| compound | symmetry | case | lab value | theory | remark | result |
|---|---|---|---|---|---|---|
| CrMnS4 | Cmmm | - | - | PET-OMat-S (machine-learned potential) | not the ground state | ΔEf -0.4 eV atom⁻¹ |
| ZnGeSi2N4 | No. 82 | uniaxial strain ε = -3% along [001] | - | GGA-PBEsol | - | mean atomic volume 11 Å³ per atom |
| caesium hexafluorobromate | No. 148 | uniaxial strain ε = -0.75% along [0001] | - | PBE+D3(BJ) | - | calculated smallest direct gap 3.973 eV |
| MgCuNCl | No. 119 | - | - | GGA-PBEsol | - | average DOS within approximately ±0.2 eV of the Fermi level 0.768 states/eV per atom |
| ScAlO3 | R3c | on the lattice of ScGaO3 | - | LDA | - | calculated electronic band gap 4.4 eV |
| CuPt-ordered In0.5Ga0.5P | - | under 1.5 GPa pressure | In0.5Ga0.5P (alloy, F-43m) at ambient pressure: highest zone-centre phonon 372 cm⁻¹ (infrared transmission) | RPBE | without LO-TO splitting | highest Γ-point phonon frequency 345 cm-1 |
| WV2MoO10 | - | sheet, +1% biaxial strain in its plane | - | GGA-PBE | - | net magnetic moment μ 0.1 μB per atom |
| VSnS4 | Cmmm | - | - | GGA-PBEsol | - | net magnetic moment μ 0.2 μB per atom |